According to HISS, epsilon-Au$_{3}$In has a calculated E$_{gap}$ of 0.00 eV.
At the r²SCAN0 level, CdZnSSe [P63mc] (-1% biaxial strain in the (10-10) plane) shows a calculated E$_{gap}$ of 3.18 eV. As measured, Cd0.5Zn0.5S0.5Se0.5 (wurtzite, P63mc) has a band gap of 2.45 eV (film, 300 K, optical transmission).
At the GGA-PBEsol level, W$_{2}$Ru$_{3}$Ni [Cm] (-1.2% (100) biaxial strain) shows a calculated E$_{gap}$ of 0.00 eV.
At the B1WC level, Sc$_{2}$CF$_{2}$ [R-3m] (+2.25% shear, axes [11-20] and [0001]) shows a calculated E$_{gap}$ of 1.93 eV.